| compound | space group | case | functional | result | experiment |
|---|---|---|---|---|---|
| Ti₃Sb₄O₁₂ | Ccc2, orthorhombic | - | HSE06 | E_form -2.1 eV/atom | - |
| CrTaO₄ (chromium tantalate) | I4₁md, tetragonal | - | r2SCAN | modulus of elasticity in shear 115 GPa; Young modulus 296 GPa | CrTaO4 (alloy, P42/mnm): shear modulus 107 GPa, Young's modulus 268 GPa |
| MgNbPt₂ | P4/mmm, tetragonal | - | r2SCAN | K0 177 GPa | - |
| HfW₂ | I4/mmm, tetragonal | (105) surface plane | r2SCAN | γ_surf 2.8 J/m2 | - |
| Sr3IrZn3 | C2/m | - | r2SCAN | crystallographic density Dx 5.72 g/cm3; energy above the lowest-energy combination of other phases 19 meV/atom; cohesive energy 2.70 eV/atom; DOS at EF 0.58 per eV per atom | - |
| FeRh₅Al₆ | Immm, orthorhombic | - | r2SCAN | modulus of elasticity in shear 126 GPa; Young modulus 313 GPa | - |
| ilmenite-type manganese titanate | - | (0001) surface plane | r2SCAN+U | anion-site hydrogen adsorption energy ΔE_ads 0.90 eV | - |
| BaLaCuTe₃ | Pnma, orthorhombic | - | r2SCAN+rVV10 | crystallographic density Dx 6.03 g/cm3; energy above the lowest-energy combination of other phases -2 meV/atom; cohesive energy 4.54 eV/atom | - |